When La2Cu2Sn(061) in Cmmm, no. 65 is calculated with DFT (r2SCAN), the surface energy is 0.93 J/m^2.

We ran DFT (r2SCAN) on ordered Hf0.75Zr0.25N(10-12) in P63/mmc, no. 194 and found that its surface energy is 2.09 J/m^2.

We ran DFT (r2SCAN) on anglesite (PbSO4) in Pnma, no. 62 and found that its V/N is 13.3 Å³ per atom.

When La8SnBi5 in I-4, no. 82 is calculated with DFT (r2SCAN), the calculated Eg is 0.00 eV.

We ran vdW-DF-cx on Bi2Mg2Te5 in P-3m1, no. 164 and found that its V/N is 30.6 Å³ per atom.

When Ca26Pb(O2)27 in I4/mmm, no. 139 is calculated with hybrid DFT (HSE06), the calculated Eg is 4.72 eV.

We ran DFT (r2SCAN) on MnFeAl in P63/mmc and found that its mass density is 5.71 g/cm3, its energy above the convex hull of competing phases is 68 meV atom⁻¹, its cohesive energy is 3.99 eV per atom and its electronic density of states at the Fermi level N(EF) is 0.28 per eV per atom.

We ran r2SCAN+rVV10 on rock-salt NaBr in Fm-3m, no. 225 and found that its calculated minimum direct energy gap is 4.99 eV. Experiment gives it a band gap of 7.1 eV.

We ran DFT (r2SCAN) on Ta3GaC2 in P63/mmc, no. 194 and found that its mass density is 13.45 g/cm3, its energy above the convex hull of competing phases is -7 meV atom⁻¹, its cohesive energy is 7.59 eV per atom and its electronic density of states at the Fermi level N(EF) is 0.08 per eV per atom.

When LaInS3 in Pnma is calculated with DFT (r2SCAN), the calculated minimum direct energy gap is 1.52 eV.

We ran DFT (r2SCAN) on Cr2C in Pnnm, no. 58 and found that its maximum on-site magnetic moment is 1.89 μ_B, its saturation magnetic polarisation Js is 0.00 T, its absolute value of the spin polarization at EF is 0.00 % and its min(E_non-FM) − EFM is -76 meV per magnetic atom.

We ran DFT (r2SCAN) on a neutral Te vacancy in Cu2GeTeS2 in Imm2 (Te-rich) and found that its E_form is 1.01 eV.

We ran r2SCAN+rVV10 on ZrTi2Ge in P42/n, no. 86 and found that its total magnetic moment per atom is 0.00 μB per atom.

We ran the study of adsorption in HSE06+D4 (starting from r2SCAN+rVV10's structures) on ordered Ga0.5Al0.5Sb(11-20) in R3m, no. 160 (remark: at this coverage) and found that its ΔE_ads of H (HSE06-D4) is 0.43 eV.

When SrAl2O4 in C2, no. 5 is calculated with hybrid DFT (HSE06), the calculated minimum direct energy gap is 6.12 eV. As measured, SrAl2O4 (P21) has an optical gap of 6.5 eV (onset of fundamental absorption in VUV spectra).

When Hf3NiN in Cmcm is calculated with DFT (r2SCAN), the total magnetic moment per atom is 0.00 μB per atom.

We ran r2SCAN+rVV10 on GdMg2Ir in Cmcm (remark: the magnetic order is undecided) and found that its total magnetic moment per atom is 0.00 μB per atom.

When BaMgO2 in P3121, no. 152 is calculated with an optimally tuned hybrid (PBE-based), the tuned fraction of short-range exact exchange is 27.9 % and the spread of the Wannier function used for tuning is 1.56 Å².

We ran the study of a defect (r2SCAN+rVV10, against HSE06's band edges) on a carbon interstitial in TlI-type SnS and found that its formation energy of the defect with the Fermi level at mid-gap, under growth conditions that favour it is 3.30 eV and its interstitial E_f at EF = Eg/2 (elemental chemical potential) is 3.30 eV.

When NiTiF6 in R-3, no. 148 is calculated with r2SCAN+rVV10, the modulus of rigidity is 38 GPa and the tensile modulus is 82 GPa.

When Li3Fe2CrO6 in C2/m, no. 12 is calculated with DFT (r2SCAN), the bulk elastic modulus is 133 GPa.

We ran hybrid DFT (HSE06) on pyrochlore Tm2Sn2O7 and found that its V/N is 12.4 Å³ per atom.

When Na6MgAl4Si13O36 in C2, no. 5 is calculated with DFT (r2SCAN), the bulk elastic modulus is 138 GPa.

When scheelite-type NaReO4 is calculated with DFT (r2SCAN), the modulus of rigidity is 16 GPa and the tensile modulus is 41 GPa.